First-principles data

PBE+D3(BJ) run on monoclinic AuGaSSe in Cm, monoclinic, under biaxial strain of +0.5% in the (001) plane finished: average volume per atom = 21 Å^3/atom
MACE-MPA-0 (machine-learned potential) run on BaCuTiO4 in I4mm, at 6 GPa finished: average volume per atom = 13 Å^3/atom
PET-MAD-S 1.6 (machine-learned potential) run on K2NiF4-type Sr2SnO4 in I4/mmm, tetragonal, under biaxial strain of -0.75% in the (001) plane finished: average volume per atom = 15 Å^3/atom
PBE run on trigonal In3Ga2AlN6 in P3m1, trigonal finished: average volume per atom = 14 Å^3/atom
r2SCAN run on V3W4N7 in P3m1, -0.8% uniaxial strain along [0001] finished: average volume per atom = 9 Å^3/atom
CHGNet 0.3.0 (machine-learned potential) run on trigonal KAgBr2 in P-3m1, trigonal, under biaxial strain of -1.5% in the (0001) plane finished: average volume per atom = 30 Å^3/atom
PBEsol run on InBiF4 in Cmmm finished: average volume per atom = 21 Å^3/atom
MACE-MPA-0 (machine-learned potential) run on orthorhombic Pb8S3Se5 in Pmm2, orthorhombic finished: average volume per atom = 29 Å^3/atom
rigid-ion Morse (force field) run on orthorhombic ZrGe2O6 in C222, orthorhombic finished: average volume per atom = 20 Å^3/atom
r2SCAN run on cubic Cs2CuInI6 in Fm-3m, cubic, P = 1 GPa finished: average volume per atom = 38 Å^3/atom
r2SCAN run on tetragonal Ba3ZrPb2O9 in P4/mmm, tetragonal finished: average volume per atom = 15 Å^3/atom
PBE run on LiCr2InF8 in I422, spins alternating (101) planes finished: average volume per atom = 12 Å^3/atom
MACE-MPA-0 (machine-learned potential) run on T1-phase NaNbO3 in Cmcm, orthorhombic finished: average volume per atom = 12 Å^3/atom; vs measured: NaNbO3 (Pbcm): volume 11.88 Å³/atom (diffraction)
Vashishta (force field) run on high tridymite (SiO2), P = 2 GPa finished: average volume per atom = 16 Å^3/atom; vs measured: SiO2 (P63/mmc) at ambient pressure: volume 15.23 Å³/atom (diffraction)
PBE run on rhombohedral ZnTiCO in R3m, rhombohedral finished: average volume per atom = 13 Å^3/atom
SevenNet-0+D3(BJ) (machine-learned potential) run on trigonal Ga4Se3S in P3m1, trigonal, under biaxial strain of -1% in the (0001) plane finished: average volume per atom = 23 Å^3/atom
PBEsol run on orthorhombic Rh2CoPtAl4 in Cmmm, orthorhombic finished: average volume per atom = 13 Å^3/atom
PBE run on cubic Zr3N4 in I-43d, cubic finished: average volume per atom = 16 Å^3/atom
r2SCAN run on trigonal CdSiMoO6 in P312, trigonal finished: average volume per atom = 11 Å^3/atom
LDA run on 4H-ZnS, under biaxial strain of +1.5% in the (0001) plane finished: average volume per atom = 19 Å^3/atom; vs measured: unstrained ZnS (4-layer polytype, P63mc): volume 19.81 Å³/atom (diffraction)
SevenNet-0 (machine-learned potential) run on trigonal RuNiCu in P3m1, trigonal finished: average volume per atom = 12 Å^3/atom
PBEsol run on rhombohedral SiSn in R-3m, rhombohedral finished: average volume per atom = 27 Å^3/atom
PBE run on monoclinic ZnGeN2 in P21/c, monoclinic, -1% axial strain in the [100] direction finished: average volume per atom = 12 Å^3/atom; vs measured: unstrained ZnGeN2 (Pna21): volume 11.40 Å³/atom (diffraction)
SevenNet-l3i5 (machine-learned potential) run on PtSn2 in P31m finished: average volume per atom = 23 Å^3/atom; vs measured: PtSn2 (Fm-3m): volume 22.25 Å³/atom (diffraction)
WC run on monoclinic LaTaO4 in P2/c, monoclinic finished: average volume per atom = 14 Å^3/atom; vs measured: LaTaO4 (Cmc21): volume 13.72 Å³/atom (diffraction)
SevenNet-l3i5 (machine-learned potential) run on cubic Ga4Sb3As in P-43m, cubic, -1% axial strain in the [001] direction finished: average volume per atom = 28 Å^3/atom
PBEsol run on triclinic CuHfF6 in P-1, triclinic finished: average volume per atom = 16 Å^3/atom
r2SCAN run on trigonal VSiC2 in P3m1, trigonal finished: average volume per atom = 11 Å^3/atom
PBE+D3(BJ) run on α-BeSO4, -1% axial strain in the [110] direction finished: average volume per atom = 12 Å^3/atom; vs measured: unstrained BeSO4 (I-4): volume 11.59 Å³/atom (diffraction)
LDA run on monoclinic BaSnS2 in P21/c, monoclinic finished: average volume per atom = 27 Å^3/atom; vs measured: volume 28.57 Å³/atom (diffraction)
PBEsol run on tetragonal In2PAs in I-42d, tetragonal, +0.5% axial strain in the [001] direction finished: average volume per atom = 27 Å^3/atom
PBEsol run on cubic Sc3InN4 in Pm-3m, cubic finished: average volume per atom = 12 Å^3/atom